{"formula": "Y2Zn17", "sg": "R-3m", "xc": "r2SCAN", "N(E) within ~0.4 eV of E_F [states/eV per atom]": 0.223}
{"formula": "marcasite chromium diantimonide (010) surface", "case": "t_film = 3.4 Å", "xc": "PBE", "remark": "not the ground state", "magnetization M [Bohr magnetons per atom]": 1.36}
{"formula": "monoclinic gallium sesquisulfide (010) surface", "sg": "Cc", "case": "t_film = 6.4 Å", "xc": "PBEsol", "conduction band minimum below the vacuum level [eV]": 4.03}
{"formula": "K2TaNbO6", "sg": "P4/mmm", "xc": "r2SCAN", "remark": "doubtful: it includes the strain energy of another functional's geometry", "enthalpy of formation [eV per atom]": -2.88}
{"formula": "InGaAlN3 (001) surface", "sg": "P21", "case": "t_film = 9.8 Å", "xc": "PBE+D3", "VBM depth below vacuum [eV]": 6.02}
{"formula": "Cs2SiF6", "sg": "Fm-3m", "case": "(110) surface, 9.4 Å film", "xc": "r2SCAN+rVV10", "conduction band minimum below the vacuum level [eV]": 0.86}
{"formula": "orthorhombic germanium monosulfide", "case": "free-standing 2D crystal, number of layers: 2", "xc": "rev-vdW-DF2", "conduction band minimum below the vacuum level [eV]": 3.68, "lab value": "GeS (Pnma): electron affinity = 4.11 eV (photoemission ionisation energy minus band gap)"}
{"formula": "stishovite (SiO2)", "sg": "P42/mnm", "case": "(110) surface, 8.9 Å film", "xc": "BKS (force field)", "specific surface energy [J m⁻²]": 2.99, "lab value": "SiO2 (phase not stated): mean surface energy = 0.287 J/m²"}
{"formula": "NbPS (001) surface", "sg": "Immm", "case": "t_film = 11.9 Å", "xc": "PBEsol", "N(E) within ~0.2 eV of E_F [states/eV per atom]": 0.318}
{"formula": "CsBi2", "sg": "Fd-3m", "case": "cadmium atom occupying a bismuth lattice site (Cd_Bi), site fraction 1/16", "xc": "PBEsol", "length of lattice vector a [Å]": 9.595, "average distance from the impurity site to the 6 nearest atoms [Å]": 3.381, "relative change in volume per atom [%]": -0.811}
{"formula": "Li2MnN2", "sg": "P-3m1", "xc": "WC", "largest local magnetic moment (spin contribution) [Bohr magnetons]": 2.733}
{"formula": "InAlO3 (11-20) surface", "sg": "R3c", "case": "t_film = 5.2 Å", "xc": "vdW-DF-cx", "calculated minimum direct band gap [eV]": 1.653}
{"formula": "TiTaC2", "sg": "R-3m", "case": "neutral carbon monovacancy (V_C) (next to 6 Ta), supercell of 32 atoms", "xc": "optB86b-vdW", "N(E) within ~0.4 eV of E_F [states/eV per atom]": 0.294}
{"formula": "WMo2ReS8", "sg": "Pmm2", "case": "bismuth atom occupying a molybdenum lattice site (Bi_Mo) (site 1 of 2), site fraction 1/4", "xc": "r2SCAN+D3(BJ)", "N(E) within ~0.4 eV of E_F [states/eV per atom]": 0.126}
{"formula": "AgCu6 (001) surface", "sg": "C2/m", "case": "t_film = 17.2 Å", "xc": "PBEsol", "N(E) within ~0.2 eV of E_F [states/eV per atom]": 0.324}
{"formula": "Pb2SnSe3", "sg": "P-3m1", "xc": "revTPSS", "remark": "doubtful: it includes the strain energy of another functional's geometry", "enthalpy of formation [eV per atom]": -0.55}